Simulation summary

Crystal; Space group; System; Method; Volume per atom [Å^3/atom]; measured
Co₇Ni₂; Immm, no. 71; -; DFT (r2SCAN); 11; -
Cu₆AgNi; P2/m, no. 10; at 5 GPa; EAM (force field); 12; -
WSnS₄; R3m, no. 160; -; r2SCAN+rVV10; 20; -
chalcopyrite silver gallium ditelluride; -; -; AM05; 30; volume = 29.51 Å³/atom (diffraction)
NiCuIr₄W₂; P4/nmm, no. 129; -1.5% biaxial strain in the (001) plane; DFT (r2SCAN); 14; -
Nb3WSi2C6; P3m1; -; MACE-MPA-0 (machine-learned potential); 13; -
AgCO₃; R3̄c, no. 167; +1% biaxial strain in the (0001) plane; OFR2; 11; -
Ti6C5S; C2/m; -; DFT (r2SCAN); 11; -
PtAsS; P213; -; DFT (r2SCAN); 18; -
Mn4HgGaC2; P-6m2; no spin; DFT (PBEsol); 11; -
ZnCd₂PbSe₄; Cm, no. 8; -; MACE-MPA-0 (machine-learned potential); 30; -
HfZr6In; Cmmm; Cmmm order; DFT (r2SCAN); 23; -
C₂H₆Cl₂STe; P2₁, no. 4; -; SevenNet-l3i5+D3(BJ) (machine-learned potential); 15; -
TaSc₂Mg₂; I4/mmm, no. 139; -; PET-MAD-S 1.6 (machine-learned potential); 22; -
PdSe2; Pa-3; +2% uniaxial strain along [010]; MACE-MPA-0 (machine-learned potential); 21; unstrained PdSe2 (Pbca): volume = 21.20 Å³/atom (diffraction)
Sc4SiGe3; P-1; P-1 order with 25% unlike pairs; DFT (r2SCAN); 19; -